Simulation summary

LaTiCrB6 (Imm2) by r²SCAN => volume 10.2 Å³ per atom
Cu₄Be₃Zn intermetallic (P4/mmm, No. 123) by r²SCAN => volume 10.3 Å³ per atom
Sc₂Cu₃Zn₈Al₆ intermetallic (R-3m, No. 166) by GGA-PBEsol => volume 14.8 Å³ per atom
SrPt2O4 (P42/mmc) by r²SCAN => volume 14.9 Å³ per atom
Ba2MoO5 (I4cm) by r²SCAN => volume 17.9 Å³ per atom
WB₆C₆N₆ (R-3, No. 148) by r²SCAN => volume 9.3 Å³ per atom
Al2TiV2O10 (P21/m) by r2SCAN+U => volume 10.7 Å³ per atom
bismuth ferrite (Pna2₁, No. 33) by HSE06 => volume 13.7 Å³ per atom; vs lab value: BiFeO3 (R3c): volume 12.48 Å³/atom (diffraction)